We ran PBEsol on tetragonal ordered Ba0.5Sr0.5HfO3 (space group P4/mmm) (+1% biaxial strain in the (100) plane) and found that its V/N is 14.3 A^3/atom.
We ran MACE-MPA-0+D3(BJ) (machine-learned potential) on tetragonal ordered BaZr0.5Ti0.5O3 (space group P4/mmm) (+2% biaxial strain in the (001) plane) and found that its V/N is 14.4 A^3/atom.
When tetragonal Ag-Sn compound AgSn2 (space group I4/mmm) is calculated with RPBE, the V/N is 25.2 A^3/atom.
When RuNiAl4 (space group R-3m) is calculated with PBEsol, the V/N is 15.8 A^3/atom.
When trigonal ordered AlSe0.5S0.5 (space group P3m1) is calculated with PET-MAD-S 1.6+D3(BJ) (machine-learned potential), the V/N is 23.3 A^3/atom.
We ran PET-OMat-S (machine-learned potential) on rhombohedral ordered GaP0.6Sb0.4 (space group R3m) and found that its V/N is 24.4 A^3/atom.
In the lab, K2SnCl6 (Fm-3m) shows a volume of 27.64 Å³/atom (diffraction). When cubic K2SnCl6 (potassium tin chloride) (space group Fm-3m) is calculated with SevenNet-l3i5 (machine-learned potential), the V/N is 29.8 A^3/atom.
When orthorhombic Ta-W compound Ta3W5 (space group Pmmm) is calculated with AM05, the V/N is 16.2 A^3/atom.